Within r²SCAN, SrRhF6 (space group R-3) (on the lattice of CaRhF6) (remark: without LO-TO splitting) is found to have a highest Γ-point phonon frequency of 605 cm⁻¹. Within r²SCAN, GeSSe (space group I2_12_12_1) (remark: doubtful) is found to have a m_h* (harmonic average over directions) of 1.309 m_e. CdPb4Se2Te3 (space group R3m) was studied in PBEsol, where its incompressibility equals 51 GPa. barium aluminum niobate (space group Fm-3m) was studied in LDA (remark: doubtful), where its m_h* (harmonic average over directions) equals 1.145 m_e. CdPd5P (space group P4/mmm) (on the lattice of Pd5GaP) was studied in r²SCAN, where its ⟨d_NN⟩ equals 2.489 Å and its average Cd-site bond length (12 nearest neighbors) equals 2.794 Å. Within HSE06, SiGe3O8 (space group C2/m) is found to have a computed lowest direct bandgap of 4.477 eV. Within PBEsol, CuSnTe2 (space group R-3m) is found to have a ρ(300 K) of 23.2 μΩ-cm. Within AM05, Mg2Ca2AsS2Cl (space group Imm2) is found to have a mean electronic dielectric constant ε_∞ of 6.058 and a directionally averaged long-wavelength refractive index of 2.461. CdMg3O4 (space group P4/mmm) was studied in SevenNet-l3i5 (machine-learned potential), where its atomic volume equals 10.9 Å³/atom. Al4CO4 (space group Cmc21) (-2% uniaxial strain along [010]) was studied in r²SCAN, where its atomic volume equals 12.3 Å³/atom. Measurements on unstrained Al4CO4 (Cmc21) find a volume of 12.46 Å³/atom (diffraction). Within rVV10, In2Se5S (space group P1) (+2% uniaxial strain along [001], other dimensions held) is found to have a lowest optical phonon frequency at Γ (imaginary shown as negative) of 34.32 cm⁻¹. Within SG4, KNa2Au3SbAs (space group R3m) is found to have an atomic volume of 24.5 Å³/atom. Within PBEsol, Cd3Mg2S4Se (space group R3m) (+1.5% biaxial strain in the (10-10) plane, other dimensions held) is found to have a lowest optical phonon frequency at Γ (imaginary shown as negative) of 27.94 cm⁻¹. Within HSE06, SnYLa5SiC2 (space group Immm) (remark: doubtful: the cell and its end members may not have kept one structure) is found to have an energy relative to the composition-weighted average of Y6SnSiC2 and La6SnSiC2 in their Fm-3m forms of 13.50 meV per atom. Tl2AsF5 (space group I4mm) was studied in PBEsol, where its atomic volume equals 18.9 Å³/atom. Al3GaNb2 (space group R-3m) was studied in WC, where its enthalpy of formation equals -0.27 eV/atom.